DFT results

Compound; Space group; System; observed; Method; Average volume per atom [Å³/atom]
Zn2CsBO3Cl2; R32, No. 155; -; -; r2SCAN; 23.1
In2TlAl2Sb5; Imm2; -; -; PBEsol; 32.7
ordered Ge0.5Si0.5TiSb; P-4m2, No. 115; -; -; PET-OMat-S (machine-learned potential); 18.6
InZnHfSc; P4mm, No. 99; -; -; r2SCAN; 19.9
InCrHf2; P4/mmm, No. 123; -; -; PET-OMat-S (machine-learned potential); 19.3
MoHfZr; I4mm, No. 107; -; -; r²SCAN-L; 20.1
Au2GaBS4; I-4; -; -; r2SCAN; 18.5
GaCo2Ti; Fm-3m, No. 225; +3% biaxial strain in the (001) plane; unstrained GaCo2Ti (Fm-3m): volume = 12.47 Å³/atom (diffraction); r²SCAN-L; 12.5
HfCaO3; R3c, No. 161; -; -; WC; 12.8
BaCoSO; P21/m; -; -; HSE06; 19.5
MgCdSTe; P3m1; -; -; LDA; 27.5
InMg2NaS4; I-42m, No. 121; -; -; PBEsol; 24.4
SnCuZr; P-6m2, No. 187; -; -; PBEsol; 18.4
Zn2GeSiP4; I-4; -; -; r²SCAN+D3(BJ)-ATM; 19.2
SnCuHf; F-43m, No. 216; -; -; HSE06; 19.6
GaTlCu2S4; I-4, No. 82; -; -; MS0; 20.4
NbO; Pm-3m, No. 221; +2% biaxial strain in the (110) plane; unstrained NbO (Pm-3m): volume = 12.44 Å³/atom (diffraction); r2SCAN; 12.8
Mo2HfTaP4; Amm2, No. 38; -; -; AM05; 15.1
CuNi4Sc; F-43m, No. 216; at 4 GPa; -; HISS; 11.9
ScCa2Se3; Immm, No. 71; -; -; PET-OMAD-S (machine-learned potential); 22.9
Ga2AlSbTe3; Cm; -; -; PET-OMAD-S (machine-learned potential); 30.3
Nb4Ta3; I4/mmm, No. 139; -; -; r2SCAN; 18.0
Ir5PdMo2; Amm2, No. 38; -; -; PET-OMAD-S (machine-learned potential); 14.2
AlAgSr2; Amm2, No. 38; -; -; r²SCAN+D3(BJ); 32.2
ordered PbGe0.25Sn0.75; Amm2, No. 38; -2.4% biaxial strain in the (010) plane; -; PET-MAD-S 1.6 (machine-learned potential); 35.7
Sn4YSr; I-4m2, No. 119; -; -; OFR2; 29.8
Zn2GeO4; Imma, No. 74; -; Zn2GeO4 (R-3): volume = 13.41 Å³/atom (diffraction); rigid-ion Morse (force field); 10.2
CGeSi6; Cm, No. 8; -; -; r2SCAN; 17.6
ZnCd2F6; P-3m1, No. 164; -; -; HSE06; 11.8
Rh4Sb3AsSe4; R3; -; -; SevenNet-l3i5+D3(BJ) (machine-learned potential); 19.1
TiZr3C; Pm-3m, No. 221; -; -; HSE06; 18.8
IrY2Si; Amm2, No. 38; -1% uniaxial strain along [001]; -; PBEsol; 21.2